Pb₅S₂I₆ in C2/m by vdW-DF2 -> V/N 41.1 Å3/atom [expt.: volume 35.26 Å³/atom (diffraction)]
Tl3CuNb2Se12 in P21/c by DFT-PBEsol -> V/N 25.8 Å3/atom [expt.: volume 26.09 Å³/atom (175 K, diffraction)]
RbCu₂VS₄ in Ama2 by revTPSS -> V/N 23.1 Å3/atom [expt.: volume 22.71 Å³/atom (293 K, diffraction)]
GdScS₃ in Pnma by HSEsol -> V/N 20.9 Å3/atom [expt.: volume 21.24 Å³/atom (diffraction)]
matlockite-type SrClF in P4/nmm by vdW-DF-cx -> V/N 19.4 Å3/atom [expt.: volume 19.74 Å³/atom (diffraction)]
EuIn₂As₂ in P6₃/mmc by r2SCAN0 -> V/N 27.7 Å3/atom [expt.: volume 27.42 Å³/atom (90 K, diffraction)]
W in Im-3m by rev-vdW-DF2 -> V/N 15.9 Å3/atom [expt.: volume 15.85 Å³/atom (298 K, diffraction)]
CeCo₃B₂ in P6/mmm by vdW-DF3-opt2 -> V/N 10.9 Å3/atom [expt.: volume 11.23 Å³/atom (diffraction)]
6H-perovskite Ba₃ZnSb₂O₉ by r2SCAN+rVV10 -> V/N 14.2 Å3/atom [expt.: volume 14.29 Å³/atom (diffraction)]
antifluorite Rb₂S by revPBE -> V/N 42.4 Å3/atom [expt.: volume 37.31 Å³/atom (diffraction)]
Ba₂V₂Te₂O₁₁ in P2₁/m by DFT-PBEsol -> V/N 15.9 Å3/atom [expt.: volume 16.18 Å³/atom (293 K, diffraction)]
Pb2NbO2(SeO3)2Cl in P21 by r2SCAN0 -> V/N 16.6 Å3/atom [expt.: volume 16.40 Å³/atom (293 K, diffraction)]
gamma'-Bi₂MoO₆ by RPBE (remark: it relaxed far from the starting structure) -> V/N 20.0 Å3/atom [expt.: Bi2MoO6 (Pca21): volume 13.64 Å³/atom (diffraction)]
TmPt3 in Pm-3m by MACE-MPA-0 (a learned potential that was trained on PBE), at its own relaxed structure and not DFT's -> V/N 17.3 Å3/atom [expt.: volume 16.48 Å³/atom (diffraction)]
perovskite SrGeO₃ by LAK -> V/N 11.3 Å3/atom [expt.: SrGeO3 (C2/c): volume 15.91 Å³/atom (293 K, diffraction)]
δ′-LiAl3 in Pm-3m by RPBE -> V/N 16.7 Å3/atom